Q: What does r²SCAN+U give for the SrV(PO4)2 (1 1 -1) surface (C2/m, No. 12) (O-terminated, with half a layer of Sr and PO beneath, from the bulk band edges)?
A: The ionization potential is 6.9 eV.

Task: estimate the hybrid DFT (HSE06) result for the InSe2 (0 0 1) surface (C2/m, No. 12) (Se-terminated, with In beneath, from the bulk band edges).
Answer: ionization potential 6.0 eV

Task: estimate the hybrid DFT (HSE06) result for the ZnSc2Se4 spinel (1 0 0) surface (terminated by half a layer of Zn, with Sc2Se4 beneath, from the bulk band edges).
Answer: ionization potential 6.2 eV

Task: estimate the hybrid DFT (HSE06) result for the (110) surface of MgCdZn2O4 (I-42m) (ending in O over 2 Zn, from the bulk band edges).
Answer: ionization potential 7.2 eV

Q: What does r²SCAN+U give for the Sr2Mn2SnO8 (3 1 -1) surface (C2/m, No. 12) (terminated by 2 O, with Mn beneath, from the bulk band edges)?
A: The ionization potential is 5.8 eV.

Task: estimate the DFT (r2SCAN) result for the Cu2Ga2TeSe3 (1 1 -1) surface (C2, No. 5) (Cu-terminated, with GaSe2 beneath, from the bulk band edges).
Answer: ionization potential 5.0 eV

Task: estimate the DFT (r2SCAN) result for the Ca3Al2O6 (0 0 1) surface (I4/mmm, No. 139) (O-terminated, with Ca beneath, from the bulk band edges).
Answer: ionization potential 4.4 eV

Q: What does DFT (r2SCAN) give for the Ti2Pt2GaBi (1 0 1) surface (I-42d, No. 122) (Pt-terminated, with TiBi beneath, from the bulk band edges)?
A: The ionization potential is 4.5 eV.

In experiments on the (100) surface of SnSe (Pnma), the ionisation energy is 4.92 eV (orthorhombic (GeS-type, Pnma), (100) face, XPS secondary cut-off).
Task: estimate the r²SCAN+rVV10 result for the alpha-SnSe (1 0 0) surface (Pnma, No. 62) (Sn-terminated, with Se beneath, from the bulk band edges).
Answer: ionization potential 4.6 eV

Task: estimate the r²SCAN+rVV10 result for the MgZnSe2 (3 0 -1) surface (Cm, No. 8) (MgZnSe2-terminated, with MgZnSe2 beneath, from the bulk band edges).
Answer: ionization potential 6.3 eV

Task: estimate the DFT (r2SCAN) result for the (201) surface of Zn2HfO4 (C2/m) (ending in half a plane of O over half a plane of Hf, half a plane of O and Zn, from the bulk band edges).
Answer: ionization potential 6.0 eV

Task: estimate the hybrid DFT (HSE06) result for the BaCu(SeO3)2 (2 0 1) surface (C2/c, No. 15) (terminated by half a layer of Ba, with SeO beneath, from the bulk band edges).
Answer: ionization potential 6.5 eV

Q: What does hybrid DFT (HSE06) give for the SrSn(PO4)2 (2 0 -1) surface (C2/c, No. 15) (terminated by half a layer of Sr, with O beneath, from the bulk band edges)?
A: The ionization potential is 8.1 eV.

Q: What does r²SCAN+rVV10 give for the C5H4N2O5Pb (1 0 -1) surface (P21/c, No. 14) (terminated by H (out of CHN), with half a layer of Pb2H2O2, CN (out of CHN) and H2O2 beneath, from the bulk band edges)?
A: The ionization potential is 6.1 eV.

Task: estimate the hybrid DFT (HSE06) result for the Ti2Pt2AlSb (0 0 1) surface (I-42d, No. 122) (Ti2AlSb-terminated, with 2 Pt beneath, from the bulk band edges).
Answer: ionization potential 4.7 eV

Task: estimate the hybrid DFT (HSE06) result for a (0 0 1)-oriented surface of fibrous red phosphorus (P) (P-terminated, with 3 P beneath, from the bulk band edges).
Answer: ionization potential 6.0 eV

Task: estimate the hybrid DFT (HSE06) result for the GaSi3C3N (1 0 -1) surface (Pm, No. 6) (Ga-terminated, with C beneath, from the bulk band edges).
Answer: ionization potential 6.5 eV

Q: What does hybrid DFT (HSE06) give for the Zn3BeTe4 (1 1 0) surface (P-43m, No. 215) (ZnBeTe2-terminated, with Te beneath, from the bulk band edges)?
A: The ionization potential is 5.7 eV.

Q: What does hybrid DFT (HSE06) give for the Pr4N2Te3 (0 1 1) surface (Pnma, No. 62) (Te-terminated, with Pr beneath, from the bulk band edges) (remark: 4f levels left out)?
A: The ionization potential is 4.7 eV.

Task: estimate the DFT (r2SCAN) result for the (001) surface of LaCuZr2N4 (Cmcm) (ending in half a plane of LaCuN over N, from the bulk band edges).
Answer: ionization potential 3.1 eV

Task: estimate the DFT (r2SCAN) result for the CuZn2AlS4 (1 0 1) surface (I-42m, No. 121) (terminated by half a layer of Cu, with S beneath, from the bulk band edges).
Answer: ionization potential 5.7 eV

Task: estimate the DFT (r2SCAN) result for the Pb3O(OH)2I2 (0 0 1) surface (C2/m, No. 12) (I-terminated, with Pb beneath, from the bulk band edges).
Answer: ionization potential 5.9 eV

Task: estimate the hybrid DFT (HSE06) result for the CdZn3O4 (0 1 0) surface (Pmn21, No. 31) (CdZnO-terminated, with O beneath, from the bulk band edges).
Answer: ionization potential 6.5 eV

Q: What does hybrid DFT (HSE06) give for the BaCaMgSbAs (0 1 0) surface (Cmc21, No. 36) (Ba-terminated, with Sb beneath, from the bulk band edges)?
A: The ionization potential is 3.2 eV.

Task: estimate the r²SCAN+rVV10 result for the KPrSiS4 (0 0 1) surface (P21, No. 4) (K-terminated, with S beneath, from the bulk band edges) (remark: 4f levels left out).
Answer: ionization potential 4.6 eV

Q: What does r²SCAN+rVV10 give for the Cs2Ge2Se5 (1 1 0) surface (C2/c, No. 15) (Cs-terminated, with Se and 2 Se beneath, from the bulk band edges)?
A: The ionization potential is 4.4 eV.

Task: estimate the hybrid DFT (HSE06) result for the tavorite Fe(SO4)F (0 0 1) surface (C2/c, No. 15) (terminated by half a layer of Fe, with O beneath, from the bulk band edges).
Answer: ionization potential 10.5 eV

Q: What does hybrid DFT (HSE06) give for the (110) surface of ZnTa2N4 (Fd-3m) (ending in half a plane of Ta over N, from the bulk band edges)?
A: The ionization potential is 4.5 eV.

Task: estimate the hybrid DFT (HSE06) result for the MgB2C2 (1 1 2) surface (Cmce, No. 64) (terminated by half a layer of B4C2, with C beneath, from the bulk band edges).
Answer: ionization potential 4.8 eV

Q: What does hybrid DFT (HSE06) give for the Na2Zn2Si2O7 (1 0 0) surface (Ama2, No. 40) (terminated by half a layer of Na, with O beneath, from the bulk band edges)?
A: The ionization potential is 6.8 eV.

Q: What does DFT (r2SCAN) give for the Ba4SrSn5O15 (0 0 1) surface (P4/mmm, No. 123) (BaO-terminated, with SnO2, BaO, SnO2, BaO, SnO2 and BaO beneath, from the bulk band edges)?
A: The ionization potential is 3.9 eV.

Q: What does hybrid DFT (HSE06) give for the Li4UO5 (1 0 1) surface (I4/m, No. 87) (O-terminated, with Li, O and U beneath, from the bulk band edges)?
A: The ionization potential is 6.4 eV.